formula  space group  system  functional  V/N [Å^3/atom]  measured
BiGaF6  R-3, No. 148  -  r2SCAN  14.5  -
YMo2SbO9  C2/c, No. 15  -  r2SCAN  15.6  -
Ti3.5V0.5O7  P1, No. 1  random substitutional alloy  r2SCAN+U  10.7  -
Ba3W2O9  R-3c  -  r2SCAN  14.9  volume = 14.80 Å³/atom (diffraction)
Ca2RhB  R3m  -  r2SCAN+rVV10  22.4  -
double perovskite Ca2NiWO6  -  -  r2SCAN+U  11.5  volume = 11.50 Å³/atom (diffraction)
Mo3S4  P-1, No. 2  -  r2SCAN  16.3  Mo3S4 (R-3): volume = 18.99 Å³/atom (diffraction)
Cu2ZnSn0.5Ge0.5S4  I-4, No. 82  random substitutional alloy  r2SCAN  19.2  -
Zn0.125Mg0.875TiO3  R-3, No. 148  random substitutional alloy  r2SCAN  10.2  -
Sr2YCu2NbO8  P4/mmm, No. 123  -  r2SCAN  12.4  -
Au0.254Pt0.746  Fm-3m, No. 225  random substitutional alloy  r2SCAN  15.8  -
Y0.75Sn0.25MgCu4  F-43m  random alloy  r2SCAN  15.1  -